Simulation summary

DFT (PBEsol) run on ζ-Fe2N-type W₂C finished: density ρ = 17.09 g/cm³, average distance from each atom to its closest neighbor = 2.096 Å, length of lattice vector a = 4.710 Å, cell parameter along the b axis = 6.047 Å, lattice constant c = 5.183 Å, average W-site bond length (3 nearest neighbors) = 2.104 Å; vs expt.: a = 4.719, b = 6.017, c = 5.181 Å (single crystal, single-crystal X-ray diffraction, on the paper's own axes); W2C (phase not stated): density = 17.15 g/cm³ (given as specific gravity)
DFT (PBE) run on Ag₂In (space group P6₃/mmc) finished: density ρ = 9.286 g/cm³, average distance from each atom to its closest neighbor = 2.834 Å, length of lattice vector a = 4.830 Å, lattice constant c = 5.851 Å, mean first-shell distance ⟨R⟩ for the Ag site = 3.070 Å
DFT (PBEsol) run on Ca₂PdHgO₄ (space group P4/mmm) finished: density ρ = 5.567 g/cm³, average distance from each atom to its closest neighbor = 2.100 Å, length of lattice vector a = 3.845 Å, lattice constant c = 9.102 Å, average Ca-site bond length (8 nearest neighbors) = 2.692 Å
DFT (PBEsol) run on ordered Ti₀.₅Hf₀.₅Si (space group Pmmm) finished: density ρ = 7.551 g/cm³, average distance from each atom to its closest neighbor = 2.687 Å, length of lattice vector a = 3.754 Å, cell parameter along the b axis = 3.844 Å, average Hf-site bond length (12 nearest neighbors) = 2.810 Å
DFT (PBEsol) run on TiVC₂ (space group Pmmm) finished: density ρ = 5.300 g/cm³, average distance from each atom to its closest neighbor = 2.080 Å, length of lattice vector a = 2.840 Å, cell parameter along the b axis = 3.040 Å, lattice constant c = 4.457 Å, average C-site bond length (12 nearest neighbors) = 2.473 Å
DFT (PBE) run on Hf2ZrS6 (space group P-3m1) finished: density ρ = 5.857 g/cm³, average distance from each atom to its closest neighbor = 2.684 Å, length of lattice vector a = 4.420 Å, lattice constant c = 10.73 Å, average S-site bond length (4 nearest neighbors) = 2.699 Å
DFT (PBE) run on Al3InN4 (space group P-43m) finished: density ρ = 4.412 g/cm³, average distance from each atom to its closest neighbor = 1.954 Å, length of lattice vector a = 4.559 Å, average Al-site bond length (4 nearest neighbors) = 1.929 Å
DFT-LDA run on GePb₃ (space group P2/m) finished: density ρ = 10.70 g/cm³, average distance from each atom to its closest neighbor = 2.952 Å, length of lattice vector a = 6.632 Å, cell parameter along the b axis = 4.874 Å, lattice constant c = 6.866 Å, β (conventional cell) = 103.8 °
DFT (PBE) run on ordered SrZrS₀.₅Se₂.₅ (space group Amm2) finished: density ρ = 4.675 g/cm³, average distance from each atom to its closest neighbor = 2.749 Å, length of lattice vector a = 6.371 Å, cell parameter along the b axis = 7.072 Å, lattice constant c = 12.37 Å, average Sr-site bond length (12 nearest neighbors) = 3.664 Å
DFT (PBEsol) run on MoSi (space group Cmmm) finished: density ρ = 7.303 g/cm³, average distance from each atom to its closest neighbor = 2.519 Å, length of lattice vector a = 3.245 Å, cell parameter along the b axis = 4.511 Å, lattice constant c = 3.853 Å, average Mo-site bond length (12 nearest neighbors) = 2.755 Å
r2SCAN+D3(BJ) run on moschelite (HgI) finished: density ρ = 7.576 g/cm³, average distance from each atom to its closest neighbor = 2.697 Å, length of lattice vector a = 4.939 Å, lattice constant c = 11.77 Å, mean first-shell distance ⟨R⟩ for the I site = 2.767 Å; vs expt.: density = 7.7 g/cm³ (tetragonal, 298 K), a = 4.924, c = 11.633 Å (Hg2Cl2 type)
DFT-LDA run on ordered Cd₀.₅Hg₀.₅Se (space group P4̄m2) finished: density ρ = 7.043 g/cm³, average distance from each atom to its closest neighbor = 2.617 Å, length of lattice vector a = 4.286 Å, lattice constant c = 6.043 Å, average Cd-site bond length (4 nearest neighbors) = 2.611 Å
DFT (PBE) run on BaSrPbSnO₆ (space group I4̄) finished: density ρ = 7.144 g/cm³, average distance from each atom to its closest neighbor = 2.224 Å, length of lattice vector a = 5.907 Å, lattice constant c = 8.618 Å, average Pb-site bond length (6 nearest neighbors) = 2.201 Å
DFT (PBEsol) run on fluorite-type MgF₂ finished: density ρ = 3.436 g/cm³, average distance from each atom to its closest neighbor = 2.138 Å, length of lattice vector a = 4.938 Å, average Mg-site bond length (8 nearest neighbors) = 2.138 Å; vs expt.: MgF2 (tetragonal, P42/mnm): density = 3.177 g/cm³ (single crystal, 298 K)
DFT (PBEsol) run on ordered In₀.₅Sc₀.₅N (space group C2/m) finished: density ρ = 6.558 g/cm³, average distance from each atom to its closest neighbor = 2.252 Å, length of lattice vector a = 10.70 Å, cell parameter along the b axis = 3.234 Å, lattice constant c = 5.569 Å, β (conventional cell) = 99.22 °
DFT (PBE) run on cubic Mg₂Sn finished: density ρ = 3.520 g/cm³, average distance from each atom to its closest neighbor = 2.949 Å, length of lattice vector a = 6.809 Å, average Sn-site bond length (8 nearest neighbors) = 2.949 Å; vs expt.: density = 3.53 g/cm³ (antifluorite), a = 6.8 Å (β, fcc)